AlSb (aluminum antimonide), (1 1 0) slab, 13.1 Å thick by PBEsol+D3 -> E_vac − E_VBM 4.9 eV; vs measured: ionisation energy 5.22 eV (single crystal, (110) face, 2e+17 carriers per cm³, 300 K, p-type, photoemission threshold)
VAlC2 (P63mc, hexagonal) by PBEsol -> lattice parameter a 3.289 angstrom, lattice parameter c 9.818 angstrom
BiSbSe2Te (R3m, rhombohedral), 2D sheet, 2L by HSE06@PBE -> computed lowest direct bandgap 1.128 eV; vs measured: bulk BiSbSe2Te (tetradymite solid solution, R-3m): band gap 0.3 eV (77 K, scanning tunneling spectroscopy)
FeTi, (110)-oriented film, thickness of about 8 Å, with substitution of the outermost Fe by Os by LDA -> density of states within about 0.2 eV of the Fermi energy 0.864 states/eV per atom
MoSSe (P-6m2, hexagonal), P dopant on a S site (PS), x_P = 12.5% by PBE+D3(BJ) -> lattice parameter a 3.222 angstrom, lattice parameter c 12.14 angstrom, mean dopant-site bond length (CN = 3) 2.427 angstrom, change in cell volume per atom -1.214 %
Ge2Sb2Se5, 2D sheet by rev-vdW-DF2 -> E_vac − E_VBM 5.4 eV
HgCd5S6 (Pm, monoclinic) by HSE06@PBE -> computed largest energy gap near the Fermi level 1.687 eV, computed E_gap (HOMO-LUMO) 1.687 eV
Ge4Si (C2/m) by PBE -> lattice parameter a 6.987 angstrom, lattice constant b 4.036 angstrom, lattice parameter c 16.58 angstrom
ordered W0.25Mo0.75O3 (Cm, monoclinic), 2D sheet, number of layers: 1 by rev-vdW-DF2 (remark: doubtful) -> E_vac − E_VBM 8.8 eV
InY3N4 (Cmmm, orthorhombic) by LDA -> computed largest energy gap near the Fermi level 0.734 eV, computed E_gap (HOMO-LUMO) 0.734 eV
Ga3Al5Sb2As6 (Cm) by PET-OMat-S+D3(BJ) (machine-learned potential) -> B0 65 GPa
Nb5VSn2 (P-4m2) by PBE -> V/N 18 Å³ per atom
(0 1 0) In5NP3As surface (Imm2, orthorhombic), 4.1 Å thick by LDA -> E_vac − E_VBM 5.2 eV
MgCu2 (Fd-3m), neutral Cu-on-Mg antisite, 24-atom cell by AM05 -> density of states within about 0.4 eV of the Fermi energy 0.360 states/eV per atom
MoPt2-type VPt2 (Immm), (010) surface, 9.6 Å film by r²SCAN -> WF 4.8 eV
SnNb3Se5S3, 2D sheet by PET-OMat-S (machine-learned potential) -> ΔHf -0.7 eV atom⁻¹
PdAg3 (P-6m2) by PBEsol -> ΔHf 0.0 eV atom⁻¹
(1 0 0) Zr2N surface (P42/mnm, tetragonal), 8.1 Å thick by PBE -> density of states within about 0.2 eV of the Fermi energy 1.011 states/eV per atom
Pt3SnS2Se6 (P3m1, trigonal) by GFN1-xTB (tight binding) -> density of states within about 0.4 eV of the Fermi energy 0.436 states/eV per atom
pyrite copper disulfide, Cl dopant on a S site (ClS), 1 in every 16 substituted by PBE -> density of states within about 0.4 eV of the Fermi energy 0.478 states/eV per atom
(1 0 0) ordered Sn0.5Ge0.5O2 surface (P-421m, tetragonal), 6.9 Å thick by LDA (remark: doubtful: it includes the strain energy of another functional's geometry) -> surface energy γ 1.5 J m⁻²
(0 1 0) ZnHgCdTe3 surface (Cm, monoclinic), 9.2 Å thick by PBEsol -> electron affinity 4.1 eV
WMoSi4 (P2), neutral W vacancy (site 2 of 3), 36-atom cell, from the pure elements by PBE -> defect formation energy 2.2 eV
(1 0 0) t-zirconia surface, 7.2 Å thick by PBE -> E_vac − E_VBM 6.0 eV